Calculated properties

PBE+D3(BJ) gives hexagonal WS$_2$ [P6$_3$/mmc, No. 194] a B$_0$ of 66 GPa. Measurements on it find a bulk modulus of 61 GPa.
HSE06 hybrid DFT predicts that AgCuGa2Se4 [I-4] (at 1.5 GPa) has a computed bandgap energy of 1.33 eV.
PET-MAD-S 1.6 (machine-learned potential) gives TiO2-II [Pbcn] (-0.5% uniaxial strain along [001]) a lowest Γ-point phonon frequency excluding acoustic modes (imaginary reported as negative) of 128.5 cm^-1.
DFT (PBEsol) gives fcc Ag a density of states within about 0.2 eV of the Fermi energy of 0.263 states/eV per atom, a ⟨v$_F$⟩ of 14.21 10⁵ m/s, an isotropic shear modulus μ (Hill approximation) of 34.82 GPa, a polycrystalline Young's modulus (Hill) of 95.14 GPa, an elastic stiffness constant C$_{11}$ of 143.0 GPa and an elastic stiffness constant C$_{12}$ of 106.0 GPa. Measurements on Ag (Fm-3m) find a shear modulus of 30.3 GPa (fcc), a Young's modulus of 79 GPa (polycrystal, 291 K, worked, static or longitudinal vibrations), a C11 of 119 GPa (single crystal) and a C12 of 93.4 GPa (single crystal, 293 K).
LDA (VWN) gives 4H-SnS$_2$ (remark: doubtful: it includes the strain energy of another functional's geometry) an energy per atom referenced to the Fd-3m structure of -6.00 meV/atom.
DFT (PBEsol) gives trigonal SrAl$_2$Ge$_2$ [P-3m1, No. 164] (on the lattice of CaAl2Ge2) an out-of-plane (c-axis) ρλ product of 76.80 10⁻¹⁶ Ω m².
PET-OMat-S (machine-learned potential) predicts that W2CoCu [P4/mmm] has an elastic stiffness constant C$_{44}$ of 144.7 GPa, a Voigt-Reuss-Hill Poisson ratio ν$_{VRH}$ of 0.341, a longitudinal sound velocity v$_l$ (polycrystalline) of 4.726 km/s, a transverse acoustic velocity v$_T$ in polycrystalline form of 2.321 km/s and a Debye temperature from elastic wave velocities of 325.0 K.
PBE+U gives monoclinic RbFeSn$_3$O$_8$ [Cm, No. 8] a cell length a of 14.94 angstrom, a unit-cell edge length b of 3.217 angstrom, a cell parameter along the c axis of 10.58 angstrom and a β (conventional cell) of 134.5 °.
DFT (PBE) predicts that fluorite CdF$_2$ (-1.2% biaxial strain in the (001) plane) has an average volume per atom of 13.6 Å³/atom. As measured, unstrained CdF2 (Fm-3m) has a volume of 13.03 Å³/atom (diffraction).
DFT (PBEsol) predicts that WGeSi [Cm] (-1.6% uniaxial strain along [001]) has an average volume per atom of 14.0 Å³/atom.
PBE0@PBE gives monoclinic Zr$_2$As$_3$PS$_{12}$ [Pm, No. 6] (+2.25% shear strain between [001] and [010]) a computed bandgap energy of 2.58 eV.
DFT (PBE) predicts that rhombohedral In [R-3m, No. 166] has a crystal density of 6.906 g/cm3, an average nearest-neighbor distance ⟨d$_{NN}$⟩ of 3.365 angstrom, a cell length a of 3.412 angstrom, a cell parameter along the c axis of 24.65 angstrom and a minimum distance from In to any other atom of 3.356 angstrom. In experiments on In (face-centred tetragonal, I4/mmm), the density is 7.3 g/cm³ (293.2 K).
DFT-LDA gives hexagonal ZrNbN$_2$ [P-6m2, No. 187] (+1.2% uniaxial strain along [11-20]) a density of states within about 0.2 eV of the Fermi energy of 0.403 states/eV per atom and a ⟨v$_F$⟩ of 4.140 10⁵ m/s.
DFT (PBEsol) gives HgZnS2 [R3m] (-1.6% biaxial strain in the (11-20) plane) a computed lowest direct bandgap of 0.370 eV.
MACE-MPA-0 (machine-learned potential) predicts that hexagonal YNbN$_2$S [P-6m2, No. 187] (-0.5% uniaxial strain along [0001]) (remark: without LO-TO splitting) has a highest optical phonon frequency at Γ of 687 cm^-1.
PBE+D3(BJ) predicts that hexagonal TiMoS$_2$Te$_2$ [P-6m2, No. 187] (+1.5% biaxial strain in the (0001) plane) has a computed bandgap energy of 0.00 eV.
DFT (PBEsol) predicts that trigonal Y$_2$MnSe$_4$ [P3m1, No. 156] (at 1.5 GPa) has a magnetization M of 0.71 Bohr magnetons per atom.
PBE+rVV10L gives orthorhombic Ta$_2$O$_5$ [Cmmm, No. 65] (+1% biaxial strain in the (100) plane, other dimensions held) a harmonic mean of the directional hole effective masses of 2.212 mₑ.
HSE06@PBE gives GeSn3O4 [Cm] a computed bandgap energy of 2.19 eV.
PBE+U gives hexagonal Be$_3$TlNiF$_9$ [P-6c2, No. 188] a cell length a of 6.752 angstrom and a cell parameter along the c axis of 9.741 angstrom.
PET-OMat-S+D3(BJ) (machine-learned potential) predicts that monoclinic BiSbTe$_3$ [Cm, No. 8] (Cm order with 41% unlike pairs) has a formation enthalpy of -0.18 eV per atom.
rev-vdW-DF2 predicts that MoTeO6 [Pmn21] (remark: doubtful) has a density of states within about 0.4 eV of the Fermi energy of 0.171 states/eV per atom.
LAK predicts that Ti3VO8 [C2/m] has a maximum spin magnetic moment on a single atom of 0.952 μB.
PBE+D3(BJ) gives tetragonal TlSbO$_2$ [P4mm, No. 99] a B$_0$ of 40 GPa.